DFT results

Within HSE06, Cd₄HgSeTe₄ (No. 82) (-2.4% uniaxial deformation along [110]) is found to have a calculated minimum direct band gap of 1.077 eV, a ΔE vs. the undeformed cell of 2.101 meV atom⁻¹ and an applied uniaxial stress (σ > 0 for tension) of -0.804 GPa. Cd₂AlBiO₆ (No. 146) (fixed Mg₂AlBiO₆ cell) was studied in r²SCAN0, where its calculated minimum direct band gap equals 3.733 eV. Within HSE06, β-tellurium(VI) oxide (under biaxial strain of +1.6% in the (10-10) plane, other dimensions fixed) is found to have a calculated minimum direct band gap of 2.627 eV. Within SCAN, Li₂ThSnSe₄ (No. 10) (biaxially strained by -3% in the (001) plane) is found to have a calculated minimum direct band gap of 1.084 eV. Within CAM-B3LYP, RbNa₂Bi (No. 225) is found to have a calculated minimum direct band gap of 2.510 eV. MgScNO (No. 123) (-1.2% uniaxial deformation along [001]) was studied in LDA, where its calculated minimum direct band gap equals 0.705 eV. Within HSE06, AgPbInS3 (Cm) is found to have a calculated minimum direct band gap of 2.638 eV. Experimentally, MgGeN2 (Pna21) has a band gap of 4.28 eV (film, optical transmittance). magnesium germanium nitride (MgGeN₂) (No. 166) (biaxially strained by -2% in the (10-10) plane) was studied in HSE06, where its calculated minimum direct band gap equals 4.510 eV. Within HSE06, TiRu2Sn (Fm-3m) (on the lattice of ZrRu2Sn) is found to have a calculated minimum direct band gap of 0.709 eV. GaAl₃B₂Sb₆ (No. 156) was studied in r²SCAN0, where its calculated minimum direct band gap equals 0.901 eV. Within r2SCAN, LiLuOS (No. 129) is found to have a calculated minimum direct band gap of 3.447 eV. Within TASK, In4AlPAs4 (I-4m2) (on the lattice of In4AlPSb4) is found to have a calculated minimum direct band gap of 0.170 eV. Within HSE06, Mg₄NbPN₆ (No. 8) (fixed Mg₄AsPN₆ cell) is found to have a calculated minimum direct band gap of 3.604 eV. TiGeO₄ (No. 119) was studied in r2SCAN, where its calculated minimum direct band gap equals 3.096 eV. As measured, GaS (3-layer polytype, R-3m) has a band gap of 2.55 eV (film, room-temperature photoluminescence). gallium monosulfide (GaS) (No. 166) was studied in TPSSh, where its calculated minimum direct band gap equals 2.447 eV. Within TASK, Ga₂AlP₂As (No. 119) (pressurized to 3 GPa) is found to have a calculated minimum direct band gap of 2.363 eV.